{"formula": "Cs2TeCl4I2", "sg": "I4/m", "xc": "DFT-PBEsol", "elastic constant C13 [GPa]": 9.17, "elastic constant C33 [GPa]": 12.02, "elastic constant C44 [GPa]": 6.29, "Poisson's ratio (Hill average)": 0.299, "longitudinal speed of sound in a polycrystal [km/s]": 2.103, "transverse speed of sound in a polycrystal [km/s]": 1.126}
{"formula": "SrIn2CdCl6", "sg": "R3", "xc": "DFT-r2SCAN", "elastic constant C13 [GPa]": 17.00, "elastic constant C33 [GPa]": 19.74, "elastic constant C44 [GPa]": 6.86, "Poisson's ratio (Hill average)": 0.407, "longitudinal speed of sound in a polycrystal [km/s]": 2.819, "transverse speed of sound in a polycrystal [km/s]": 1.117}
{"formula": "tetragonal GaN", "sg": "P4_2/mnm, #136", "xc": "DFT-r2SCAN", "elastic constant C13 [GPa]": 121.5, "elastic constant C33 [GPa]": 393.4, "elastic constant C44 [GPa]": 90.77, "Poisson's ratio (Hill average)": 0.293, "Vickers hardness (empirical estimate) [GPa]": 13.41, "longitudinal speed of sound in a polycrystal [km/s]": 7.223, "expt.": "GaN (P63mc): Poisson's ratio 0.23 (biaxial strain, survey of literature data, x-ray lattice strain), longitudinal speed of sound 7.8 km/s (from the single-crystal elastic constants); GaN (wurtzite, P63mc): microindentation hardness 10.2 GPa"}
{"formula": "MgMoF6", "sg": "P-31c", "xc": "DFT-PBEsol", "elastic constant C13 [GPa]": 21.12, "elastic constant C33 [GPa]": 83.01, "elastic constant C44 [GPa]": 40.27, "largest spin moment on one atom [μB]": 1.246, "Poisson's ratio (Hill average)": 0.147, "longitudinal speed of sound in a polycrystal [km/s]": 4.093}
{"formula": "tetragonal TaMnPt6", "sg": "P4/mmm, #123", "xc": "rVV10", "elastic constant C13 [GPa]": 180.2, "elastic constant C33 [GPa]": 317.2, "elastic constant C44 [GPa]": 125.1, "largest spin moment on one atom [μB]": 4.099, "orbital moment of the most magnetic element [μB]": 0.035, "Poisson's ratio (Hill average)": 0.314}
{"formula": "trigonal Mn2Rh3Ge", "sg": "P-3m1, #164", "case": "at 6 GPa", "xc": "DFT-PBEsol", "elastic constant C13 [GPa]": 154.5, "elastic constant C33 [GPa]": 427.9, "elastic constant C44 [GPa]": 91.36, "largest spin moment on one atom [μB]": 3.615, "Poisson's ratio (Hill average)": 0.315, "longitudinal speed of sound in a polycrystal [km/s]": 6.103}
{"formula": "tetragonal Gd2NBi", "sg": "P4/nmm, #129", "xc": "DFT-PBEsol", "elastic constant C13 [GPa]": 23.95, "elastic constant C33 [GPa]": 130.7, "elastic constant C44 [GPa]": 19.60, "largest spin moment on one atom [μB]": 6.902, "Poisson's ratio (Hill average)": 0.301, "longitudinal speed of sound in a polycrystal [km/s]": 3.489}
{"formula": "tetragonal CrAl4", "sg": "I4/m, #87", "case": "ferromagnetic", "xc": "DFT-PBEsol", "elastic constant C13 [GPa]": 101.8, "elastic constant C33 [GPa]": 143.7, "elastic constant C44 [GPa]": 65.64, "largest spin moment on one atom [μB]": 0.459, "Poisson's ratio (Hill average)": 0.389, "longitudinal speed of sound in a polycrystal [km/s]": 6.495}
{"formula": "tetragonal ZrNbCoSi2", "sg": "I-4m2, #119", "xc": "DFT-PBEsol", "elastic constant C13 [GPa]": 126.1, "elastic constant C33 [GPa]": 279.9, "elastic constant C44 [GPa]": 44.35, "largest spin moment on one atom [μB]": 1.031, "Poisson's ratio (Hill average)": 0.355, "longitudinal speed of sound in a polycrystal [km/s]": 6.127}
{"formula": "tetragonal Ca2Cr2O5", "sg": "P4/mmm, #123", "xc": "DFT-PBEsol", "remark": "not the ground state", "elastic constant C13 [GPa]": 64.93, "elastic constant C33 [GPa]": 170.7, "elastic constant C44 [GPa]": 42.13, "largest spin moment on one atom [μB]": 2.238, "Poisson's ratio (Hill average)": 0.322, "longitudinal speed of sound in a polycrystal [km/s]": 7.011}
{"formula": "trigonal PbGeTeO6", "sg": "P312, #149", "xc": "DFT-PBEsol", "elastic constant C13 [GPa]": 63.00, "elastic constant C33 [GPa]": 122.2, "elastic constant C44 [GPa]": 43.14, "Poisson's ratio (Hill average)": 0.301, "longitudinal speed of sound in a polycrystal [km/s]": 5.141, "transverse speed of sound in a polycrystal [km/s]": 2.744}
{"formula": "rhombohedral RaSnCl6", "sg": "R-3, #148", "xc": "DFT-PBEsol", "elastic constant C13 [GPa]": 17.16, "elastic constant C33 [GPa]": 68.55, "elastic constant C44 [GPa]": 14.41, "Poisson's ratio (Hill average)": 0.278, "longitudinal speed of sound in a polycrystal [km/s]": 2.931, "transverse speed of sound in a polycrystal [km/s]": 1.625}
{"formula": "tetragonal CdPt2Al", "sg": "P4/mmm, #123", "case": "in the unit cell of MgPt2Al", "xc": "DFT-r2SCAN", "elastic constant C13 [GPa]": 197.4, "elastic constant C33 [GPa]": 297.2, "elastic constant C44 [GPa]": 86.76, "Poisson's ratio (Hill average)": 0.376, "longitudinal speed of sound in a polycrystal [km/s]": 4.567, "transverse speed of sound in a polycrystal [km/s]": 2.037}
{"formula": "tetragonal TaPd2In", "sg": "P4/mmm, #123", "case": "in the unit cell of ZrPd2In", "xc": "DFT-HSE06", "elastic constant C13 [GPa]": 79.17, "elastic constant C33 [GPa]": 131.3, "elastic constant C44 [GPa]": 22.66, "Poisson's ratio (Hill average)": 0.367}
{"formula": "Ag3VS3Te", "sg": "R3m", "xc": "DFT-r2SCAN", "elastic constant C13 [GPa]": 18.42, "elastic constant C33 [GPa]": 23.49, "elastic constant C44 [GPa]": 12.87, "Poisson's ratio (Hill average)": 0.319, "longitudinal speed of sound in a polycrystal [km/s]": 2.817, "transverse speed of sound in a polycrystal [km/s]": 1.454}
{"formula": "Li2MgCdSb2", "sg": "P-4m2", "xc": "DFT (LDA)", "elastic constant C13 [GPa]": 30.43, "elastic constant C33 [GPa]": 72.21, "elastic constant C44 [GPa]": 30.78, "Poisson's ratio (Hill average)": 0.251, "longitudinal speed of sound in a polycrystal [km/s]": 4.166, "transverse speed of sound in a polycrystal [km/s]": 2.401}
{"formula": "kesterite Cu2ZnGeS4", "xc": "DFT-r2SCAN", "elastic constant C13 [GPa]": 67.93, "elastic constant C33 [GPa]": 114.8, "elastic constant C44 [GPa]": 51.76, "Poisson's ratio (Hill average)": 0.303, "longitudinal speed of sound in a polycrystal [km/s]": 5.496, "transverse speed of sound in a polycrystal [km/s]": 2.923}
{"formula": "trigonal CdZrN2", "sg": "P3m1, #156", "xc": "DFT-HSE06", "elastic constant C13 [GPa]": 92.50, "elastic constant C33 [GPa]": 343.1, "elastic constant C44 [GPa]": 30.09, "Poisson's ratio (Hill average)": 0.336, "longitudinal speed of sound in a polycrystal [km/s]": 6.169, "transverse speed of sound in a polycrystal [km/s]": 3.065}
{"formula": "gamma TiAl", "xc": "DFT-HSE06", "elastic constant C13 [GPa]": 81.76, "elastic constant C33 [GPa]": 192.4, "elastic constant C44 [GPa]": 124.9, "Poisson's ratio (Hill average)": 0.220, "longitudinal speed of sound in a polycrystal [km/s]": 7.774, "transverse speed of sound in a polycrystal [km/s]": 4.658, "expt.": "TiAl (γ, P4/mmm): Poisson's ratio 0.238"}
{"formula": "hexagonal RbAlAsH", "sg": "P6_3mc, #186", "case": "in the unit cell of RbAlPH", "xc": "DFT-PBEsol", "elastic constant C13 [GPa]": 26.26, "elastic constant C33 [GPa]": 62.88, "elastic constant C44 [GPa]": 26.91, "Poisson's ratio (Hill average)": 0.273, "longitudinal speed of sound in a polycrystal [km/s]": 4.721, "transverse speed of sound in a polycrystal [km/s]": 2.636}
{"formula": "tetragonal K2TeO4", "sg": "I4/mmm, #139", "case": "in the unit cell of Rb2TeO4", "xc": "DFT-r2SCAN", "elastic constant C13 [GPa]": 1.10, "elastic constant C33 [GPa]": 9.32, "elastic constant C44 [GPa]": 18.74, "Poisson's ratio (Hill average)": 0.077, "longitudinal speed of sound in a polycrystal [km/s]": 4.076, "transverse speed of sound in a polycrystal [km/s]": 2.758}
{"formula": "tetragonal EuCo4P3", "sg": "P4/mmm, #123", "xc": "DFT-r2SCAN", "elastic constant C13 [GPa]": 79.16, "elastic constant C33 [GPa]": 149.3, "elastic constant C44 [GPa]": 72.77, "largest spin moment on one atom [μB]": 6.785, "Poisson's ratio (Hill average)": 0.240, "longitudinal speed of sound in a polycrystal [km/s]": 5.777}
{"formula": "hexagonal ZrS2", "sg": "P6_3mc, #186", "xc": "r2SCAN+rVV10", "elastic constant C13 [GPa]": 9.75, "elastic constant C33 [GPa]": 34.90, "elastic constant C44 [GPa]": 6.76, "Poisson's ratio (Hill average)": 0.250}
{"formula": "rhombohedral GeHfO3", "sg": "R3m, #160", "xc": "DFT-r2SCAN", "elastic constant C13 [GPa]": 86.90, "elastic constant C33 [GPa]": 136.4, "elastic constant C44 [GPa]": 45.18, "Poisson's ratio (Hill average)": 0.328, "longitudinal speed of sound in a polycrystal [km/s]": 5.339, "transverse speed of sound in a polycrystal [km/s]": 2.703}
{"formula": "tetragonal CaLaAg", "sg": "I4mm, #107", "case": "in the unit cell of CaLaZn", "xc": "DFT-PBEsol", "elastic constant C13 [GPa]": 30.29, "elastic constant C33 [GPa]": 49.91, "elastic constant C44 [GPa]": 23.62, "Poisson's ratio (Hill average)": 0.294, "longitudinal speed of sound in a polycrystal [km/s]": 3.327, "transverse speed of sound in a polycrystal [km/s]": 1.798}
{"formula": "MnAu3", "sg": "I4/mmm", "xc": "DFT-PBEsol", "remark": "not the ground state", "elastic constant C13 [GPa]": 144.9, "elastic constant C33 [GPa]": 187.8, "elastic constant C44 [GPa]": 52.48, "largest spin moment on one atom [μB]": 4.134, "Poisson's ratio (Hill average)": 0.397, "longitudinal speed of sound in a polycrystal [km/s]": 3.532}
{"formula": "Nb2Rh2GaBi", "sg": "I-42d", "xc": "HSE12s", "elastic constant C13 [GPa]": 131.7, "elastic constant C33 [GPa]": 252.7, "elastic constant C44 [GPa]": 76.07, "Poisson's ratio (Hill average)": 0.322, "longitudinal speed of sound in a polycrystal [km/s]": 5.198, "transverse speed of sound in a polycrystal [km/s]": 2.662}
{"formula": "Gd3Ag3Si2Ge", "sg": "P-62m", "xc": "DFT-PBEsol", "elastic constant C13 [GPa]": 71.88, "elastic constant C33 [GPa]": 156.6, "elastic constant C44 [GPa]": 71.22, "largest spin moment on one atom [μB]": 6.955, "Poisson's ratio (Hill average)": 0.259, "longitudinal speed of sound in a polycrystal [km/s]": 4.403}
{"formula": "tetragonal LiAgIn2Se4", "sg": "I-4, #82", "xc": "HISS", "elastic constant C13 [GPa]": 36.89, "elastic constant C33 [GPa]": 56.83, "elastic constant C44 [GPa]": 23.57, "Poisson's ratio (Hill average)": 0.331, "longitudinal speed of sound in a polycrystal [km/s]": 3.538, "transverse speed of sound in a polycrystal [km/s]": 1.779}
{"formula": "rhombohedral Au2WSe", "sg": "R-3m, #166", "xc": "DFT-PBEsol", "elastic constant C13 [GPa]": 133.6, "elastic constant C33 [GPa]": 142.0, "elastic constant C44 [GPa]": 63.93, "Poisson's ratio (Hill average)": 0.412, "longitudinal speed of sound in a polycrystal [km/s]": 3.483, "transverse speed of sound in a polycrystal [km/s]": 1.347}
{"formula": "rhombohedral Al", "sg": "R-3m, #166", "xc": "DFT-PBEsol", "elastic constant C13 [GPa]": 56.36, "elastic constant C33 [GPa]": 125.9, "elastic constant C44 [GPa]": 19.46, "Poisson's ratio (Hill average)": 0.350, "longitudinal speed of sound in a polycrystal [km/s]": 6.517, "transverse speed of sound in a polycrystal [km/s]": 3.133, "expt.": "Al (Fm-3m): Poisson's ratio 0.355 (298 K), transverse speed of sound 3080 m/s (mean value); Al (phase not stated): longitudinal speed of sound 6.42 km/s (rolled, isotropic)"}
{"formula": "CaCN2", "sg": "P63/mmc", "xc": "DFT-PBEsol", "elastic constant C13 [GPa]": 56.03, "elastic constant C33 [GPa]": 211.9, "elastic constant C44 [GPa]": 5.81, "Poisson's ratio (Hill average)": 0.383}